DFT results

formula; symmetry; system; theory; remark; result; measured
BiNbSe4; P-6m2, no. 187; -; optB88-vdW; without LO-TO splitting; highest phonon wavenumber at q = 0 (without LO–TO splitting) 245 1/cm; -
ZnSCl; P2_1/m, no. 11; -; r²SCAN+D3(BJ); -; calculated Eg 0.0 eV; -
TaMnH; Amm2, no. 38; -; PBE; -; "near-Fermi-level density of states (DOS, window half-width ≈ 0.2 eV) 0.450 states/eV per atom; mean carrier speed at the Fermi energy 5.018 10⁵ m/s; near-EF spin polarization 22.61 %; maximum site-projected spin moment 1.872 μ_B"; -
GeSi2N4; Pm, no. 6; +1.6% biaxial strain in the (001) plane; PBE0@PBE; -; calculated Eg 5.5 eV; -
InAlO3; Pm-3m, no. 221; -; PBEsol; -; near-Fermi-level density of states (DOS, window half-width ≈ 0.2 eV) 0.232 states/eV per atom; -
BN; Fmm2, no. 42; +2% uniaxial strain along [010], other dimensions held; GFN1-xTB (tight binding); -; "energy relative to the unstrained structure 0.113 meV/atom; σ_uniaxial (tensile > 0) 0.184 GPa"; -
W3MoFe8; P3m1; -1% biaxial strain in the (10-10) plane; SevenNet-0 (machine-learned potential); -; V/N 12 Å^3/atom; -
Ga7AlN8; Cm, no. 8; -; PBE; -; orientationally averaged effective hole mass (harmonic average) 0.436 m_0; -
KH2N; P4_2/ncm, no. 138; -; PBE+D3(BJ); doubtful; orientationally averaged effective hole mass (harmonic average) 4.617 m_0; -
GeSSe; -; 2D sheet; vdW-DF-C09; doubtful: it includes the strain energy of another functional's geometry; formation energy -0.2 eV per atom; -
Na7GdIn4; C222_1, no. 20; -; PBE+U; -; formation energy -0.1 eV per atom; -
LiFeNbO4; Imma, no. 74; -2.4% uniaxial strain along [100]; LDA; -; "maximum site-projected spin moment 3.307 μ_B; energy relative to the unstrained structure 2.032 meV/atom; σ_uniaxial (tensile > 0) -2.420 GPa"; -
WMoS2Se2; -; 2D sheet, +2.25% biaxial strain in its plane; LDA (VWN); -; me* 0.37 m_0; -
NiFe5Pt2; Cmmm, no. 65; -; PBE; -; formation energy -0.1 eV per atom; -
4H-Ge; P6_3/mmc, no. 194; started as P63/mmc; GFN1-xTB (tight binding); -; V/N 24 Å^3/atom; Ge (Fd-3m): volume 22.64 Å³/atom (298 K, diffraction)
rock-salt VO; Fm-3m; -; PET-MAD-S 1.6 (machine-learned potential); not the ground state; V/N 9 Å^3/atom; volume 8.57 Å³/atom (diffraction)
L10 FePt; P4/mmm, no. 123; +1% biaxial strain in the (001) plane, other dimensions held; SevenNet-0 (machine-learned potential); -; wavenumber of the lowest-lying optical phonon at the Brillouin zone centre (negative if imaginary) 98.94 1/cm; -
NaNbO3; R3c, no. 161; +2.4% biaxial strain in the (0001) plane; PET-OMat-S (machine-learned potential); -; "energy relative to the unstrained structure 9.142 meV/atom; average in-plane normal stress (+ tensile, − compressive) 4.505 GPa"; -
L12 TiCo3; -; -; PBE; without LO-TO splitting; highest phonon wavenumber at q = 0 (without LO–TO splitting) 280 1/cm; -
HfTaSi4; F222; -; PET-OMat-S (machine-learned potential); -; bulk modulus 160 GPa; -
Sn3PO4F3; R3, no. 146; -0.8% uniaxial strain along [1-100]; PBE; -; "energy relative to the unstrained structure 0.207 meV/atom; σ_uniaxial (tensile > 0) -0.155 GPa"; -
BiSbO4; I4_1/a, no. 88; at 5 GPa; PBE; -; me* 0.76 m_0; -
Pb5STe4; I4/mmm, no. 139; -; PBE; -; orientationally averaged effective hole mass (harmonic average) 0.141 m_0; -
PbHgS2; P-4m2, no. 115; -; PET-OMat-S (machine-learned potential); -; V/N 32 Å^3/atom; -